FeCl3 in R-3c | r²SCAN+U+rVV10 | largest atomic moment 4.01 μB | magnetisation 0.00 T | lead of parallel spins over the best other order -130.1 meV per magnetic atom [expt.: FeCl3 (rhombohedral): ordered moment 4.3 μB (for Fe, neutron diffraction)]
stannite-type Cu2MnGeTe4 | r²SCAN | largest atomic moment 4.34 μB | magnetisation 0.00 T | lead of parallel spins over the best other order -13 meV per magnetic atom
GdBrF in R3m | r²SCAN+rVV10 | largest atomic moment 7.13 μB | magnetisation 1.41 T | lead of parallel spins over the best other order 0.0 meV per magnetic atom
GdCoC4 in Cmmm | r²SCAN (remark: the magnetic order is undecided) | largest atomic moment 6.97 μB | magnetisation 1.17 T | size of the spin polarisation at Fermi level 47 % | lead of parallel spins over the best other order 1 meV per magnetic atom
NaVF3 in P6322 | r²SCAN+U | largest atomic moment 2.22 μB | magnetisation 0.00 T | lead of parallel spins over the best other order -139.1 meV per magnetic atom
BaCoO2 in Imma | r²SCAN | largest atomic moment 2.22 μB | magnetisation 0.00 T | size of the spin polarisation at Fermi level 0.0 % | lead of parallel spins over the best other order -172.7 meV per magnetic atom
Th3Co4Si4 in Immm | GGA-PBE | largest atomic moment 0.35 μB | magnetisation 0.03 T | size of the spin polarisation at Fermi level 12 % | lead of parallel spins over the best other order 0.0 meV per magnetic atom
LiMnO2 in Cmc21 | r²SCAN+U+rVV10 | largest atomic moment 3.27 μB | magnetisation 0.00 T | lead of parallel spins over the best other order -47.8 meV per magnetic atom [expt.: LiMnO2 (Pmmn): ordered moment 3.69 μB (for Mn, at 11 K, by neutron diffraction, on a powder)]
CrMoO4 in Cmmm | PBE+U | largest atomic moment 2.46 μB | magnetisation 0.71 T | lead of parallel spins over the best other order 19 meV per magnetic atom
Mn3FeSe5 in Cm | r²SCAN | largest atomic moment 4.19 μB | magnetisation 0.00 T | size of the spin polarisation at Fermi level 0.0 % | lead of parallel spins over the best other order -116 meV per magnetic atom
pyrochlore Lu2V2O7 | PBE0 | largest atomic moment 0.82 μB | magnetisation 0.19 T | lead of parallel spins over the best other order 4 meV per magnetic atom [expt.: ordered moment 0.97 μB (powder, for V, 5 K, SQUID saturation moment per V), saturation moment per atom 0.169 μB (pyrochlore, 4.2 K)]
CrTeI in Imma | r²SCAN+rVV10 | largest atomic moment 3.27 μB | magnetisation 0.40 T | size of the spin polarisation at Fermi level 91 % | lead of parallel spins over the best other order 29.7 meV per magnetic atom
ZrMnGe in P-62m | GGA-PBE | largest atomic moment 2.80 μB | magnetisation 0.58 T | size of the spin polarisation at Fermi level 33 % | lead of parallel spins over the best other order 52 meV per magnetic atom
CsAuUSe3 in Cmcm | r²SCAN+rVV10 (remark: the magnetic order is undecided) | largest atomic moment 2.03 μB | magnetisation 0.13 T | lead of parallel spins over the best other order 1 meV per magnetic atom
CaFeF6 in P21/c | r²SCAN+U (remark: the magnetic order is undecided) | largest atomic moment 3.28 μB | magnetisation 0.00 T | lead of parallel spins over the best other order 0.0 meV per magnetic atom
Lu2MnPt2 in Cmce | r²SCAN | largest atomic moment 3.88 μB | magnetisation 0.00 T | size of the spin polarisation at Fermi level 0.0 % | lead of parallel spins over the best other order -127 meV per magnetic atom